Calculated properties

With r2SCAN+D4, we obtain for ordered NBr0.5Cl0.5 (space group Imma, no. 74) a density of 2.04 g/cm³ and an energy above competing phases of 24 meV/atom.

Calculations on Na2MgGeO4 (space group Pc, no. 7) (element: Na) with a learned potential, harmonic, on a structure that the potential relaxed and DFT didn't yield a lowest optical phonon at Γ (negative if imaginary) by a learned potential of 113 cm⁻¹, a highest phonon at Γ without the LO shift by a learned potential of 809 cm⁻¹, a lowest phonon among the waves that double the cell (negative if imaginary) by a learned potential of 77 cm⁻¹, a most imaginary phonon (negative, or 0 if there is none) by a learned potential of 0 cm⁻¹, a top of the phonon spectrum by a learned potential of 846 cm⁻¹ and a mean phonon frequency by a learned potential of 367 cm⁻¹.

Calculations on Nb2Zn5Ga (space group I4/mmm, no. 139) with phonons alone in r2SCAN, at 300 K yield a mean free path of electrons at 300 K in r2SCAN of 19.4 nm.

With r²SCAN, we obtain for La5Mg (space group R32) a volume of 35 Å³ per atom.

Calculations on Cs2RbBiF6 (space group Fm-3m, no. 225) with r²SCAN yield a volume of 24 Å³ per atom. As measured, it has a volume of 22.96 Å³/atom (diffraction).

With r²SCAN, we obtain for Ru2Al3 (space group I4/mmm, no. 139) a root-mean-square Fermi velocity of 6.54 10⁵ m/s and a ratio of the highest to the lowest plasma frequency of 1.62.

With r²SCAN, we obtain for LuOs3B2 (space group P6/mmm, no. 191) a computed band gap of 0.0 eV. Experimentally, LuOs3B2 (P6/mmm) has a band gap of 0 eV (a metal, no gap).

Calculations on NaMn2SbSe (space group P4mm) with r²SCAN yield a magnetic moment of 0.0 μB per atom.

With r²SCAN, we obtain for Co8Al3B6 (space group Cmmm) a bulk modulus of 233 GPa.

Calculations on Sb4Te3 (space group R-3m, no. 166) with HSE06 yield a computed band gap of 0.0 eV.

With an independent-particle absorption spectrum with spin-orbit coupling (PBE, with HSE06's shift), we obtain for double perovskite Ba2LuSbO6 (gap: HSE06, wavelength: 266, thickness: 500) a Abbe number with spin-orbit coupling of 46.1.

Calculations on LuBiMoO6 (space group Pca21) with r²SCAN yield a static dielectric constant of 21.

Calculations on Y2AgHg3 (space group Pmm2, no. 25) with r2SCAN+rVV10, from the Fermi surface yield a mean plasma frequency of 4.55 eV.

Calculations on TlAg5CdSe4 (space group Cm) with r2SCAN+rVV10 yield a magnetic moment of 0.0 μB per atom.

Calculations on Ca2PtO4 (space group Cmmm) with r²SCAN yield a volume of 14 Å³ per atom.

With r²SCAN, we obtain for LiAuSn (space group P63/mmc) a volume of 19 Å³ per atom. In experiments on LiAuSn (P63/mmc), the volume is 19.01 Å³/atom (diffraction).